Simulation summary

compound & symmetry & system & functional & remark & result & experiment \\
\hline
hexagonal Cs3Cl2Br & P-6m2, hexagonal & - & rSCAN & doubtful & hole eff. mass (directional harmonic avg.) 4.314 m₀ & - \\
Ca2Pt2Pd2P3 & I-4m2 & - & DFT-r2SCAN & - & a 4.112 Å; unit-cell edge length c 19.01 Å; theoretical density 8.018 g/cm³; mean nearest-neighbour (NN) spacing 2.517 Å & - \\
trigonal Na12Li2Mn2O9 & P-3, trigonal & - & PBE+U & - & formation energy from the elements -1.61 eV per atom & - \\
rhombohedral vanadium diselenide & R3m, rhombohedral & in the TaSe2 lattice & r²SCAN+D3(BJ) & - & density of states N(E) averaged over approximately EF ± 0.2 eV 0.348 states/eV per atom; spin polarization near the Fermi level 85.57 %; maximum site-projected spin moment 1.343 Bohr magnetons & - \\
tetragonal Hf3ZrO8 & I-42m, tetragonal & (001)-plane biaxial strain: -2% & DFT-PBEsol & - & static dielectric constant 41.8 & - \\
rhombohedral CrGaB2O6 & R-3, rhombohedral & parallel (FM) spin order & DFT (LDA) & - & maximum site-projected spin moment 2.668 Bohr magnetons & - \\
triclinic C12H14MnN4O14 & P-1, triclinic & 1.5 GPa & r²SCAN+rVV10+SOC & - & magnetic moment per atom 0.11 μ_B/atom & - \\
hexagonal Fe3SiTe2 & P63/mmc, hexagonal & - & DFT-HSE06 & - & magnetic moment per atom 1.30 μ_B/atom & - \\
W2C & P-31m & +1.6% uniaxial strain along [0001] & DFT-PBEsol & - & theoretical band gap 0.00 eV & unstrained W2C (hexagonal): band gap 0 eV (a metal, no gap) \\
rhombohedral In2SeS & R3m, rhombohedral & - & PBEsol+D3 & - & electron band mass 0.08 m₀ & - \\
NaGaSTe & Ima2 & at 4.5 GPa & DFT-r2SCAN & - & theoretical band gap 1.54 eV & - \\
orthorhombic GeSn2Se2Te & Fmm2, orthorhombic & - & DFT-r2SCAN & doubtful: it includes the strain energy of another functional's geometry & formation energy from the elements -0.25 eV per atom & - \\
V3S3Se2Te & P3m1 & - & rev-vdW-DF2 & - & formation energy from the elements -0.79 eV per atom & - \\
monoclinic Sr2ZrTiO6 & P21/c, monoclinic & in the Sr2ZrSnO6 lattice & DFT-r2SCAN & doubtful & hole eff. mass (directional harmonic avg.) 2.288 m₀ & - \\
tetragonal Hf5Fe4Ga & P4/mmm, tetragonal & - & DFT-HSE06 & - & magnetic moment per atom 0.14 μ_B/atom & - \\
β-mercuric sulfide & - & - & DFT (LDA) & doubtful: it includes the strain energy of another functional's geometry & total-energy difference E − E_P3221 -13.88 meV per atom & - \\
tetragonal PtPd2Cu9 & P4/mmm, tetragonal & uniaxially strained by -2% along [100] & DFT-PBEsol & - & density of states N(E) averaged over approximately EF ± 0.4 eV 0.427 states/eV per atom; energy relative to the unstrained structure 1.439 meV per atom; σ (uniaxial, tension positive) -1.742 GPa & - \\
rhombohedral ErAlH6 & R-3m, rhombohedral & - & SevenNet-l3i5 (machine-learned potential) & - & compression modulus 70 GPa & - \\
ZrN & P-62m & - & DFT-r2SCAN & - & cell volume per atom 13.2 A^3/atom & ZrN (Fm-3m): volume 11.99 Å³/atom (diffraction) \\
double perovskite Cs2NaYbCl6 & - & (001)-plane biaxial strain: +2.4% & DFT-PBEsol & doubtful & hole eff. mass (directional harmonic avg.) 1.798 m₀ & - \\
B2 cobalt monosilicide & - & - & DFT-PBEsol & doubtful: the cell is unstable against strain in DFT & elastic stiffness coefficient c11 196.5 GPa; elastic stiffness coefficient c12 243.3 GPa; elastic stiffness coefficient c44 80.03 GPa & - \\
monoclinic Y3ScGa4O12 & Pm, monoclinic & - & r²SCANh & - & theoretical minimum vertical band gap 5.720 eV & - \\
Sr3MgFe2O9 & P3m1 & - & PET-OMat-S (machine-learned potential) & - & lowest zone-centre optic mode frequency (negative when imaginary) 84.16 cm-1 & - \\
hexagonal palladium silicide & - & (10-10)-plane biaxial strain: +1% & mBEEF & - & density of states N(E) averaged over approximately EF ± 0.2 eV 0.204 states/eV per atom & - \\
hexagonal Fe6BSi2 & P-62m, hexagonal & - & DFT-r2SCAN & - & elastic stiffness coefficient c13 147.3 GPa; elastic stiffness coefficient c33 266.7 GPa; elastic stiffness coefficient c44 138.2 GPa; maximum site-projected spin moment 2.495 Bohr magnetons; Voigt-Reuss-Hill Poisson ratio ν_VRH 0.282; polycrystalline longitudinal elastic wave velocity vl 7.041 km s⁻¹ & - \\
hexagonal CsIF2 & P63/mmc, hexagonal & - & DFT-PBEsol & - & formation energy from the elements -1.99 eV per atom & - \\
hexagonal triiron nitride & P-6m2, hexagonal & - & DFT-r2SCAN & - & magnetic moment per atom 1.70 μ_B/atom & Fe3N (ε, P6322): saturation moment per atom 1.49 μB (298 K) \\
hexagonal SrMgAl4 & P6/mmm, hexagonal & - & PET-OMat-S (machine-learned potential) & - & lowest zone-centre optic mode frequency (negative when imaginary) 86.60 cm-1 & - \\
monoclinic Ba2BiTaO6 & C2/m, monoclinic & - & DFT-PBEsol & - & strong-absorption edge at α = 10 × 10⁴ cm⁻¹ 3.180 eV; reflectance R at λ = 589 nm 19.90 %; 589 nm refractive index 2.611; 589 nm extinction coefficient 0.000; 193 nm refractive index 1.788; 193 nm extinction coefficient 1.332 & - \\
tetragonal RbMg4Bi3 & P4/mmm, tetragonal & - & DFT-PBEsol & - & compression modulus 22 GPa & - \\
monoclinic SeTe & C2/m, monoclinic & (001)-plane biaxial strain: -1% & r²SCAN+D3(BJ) & - & largest Te–ligand distance in the first coordination shell 2.951 Å; strain component in the direction normal to (001) 1.045 % & - \\
TaP & I41md & +1% uniaxial strain along [001] & PET-OMAD-S+D3(BJ) (machine-learned potential) & - & cell volume per atom 15.0 A^3/atom & - \\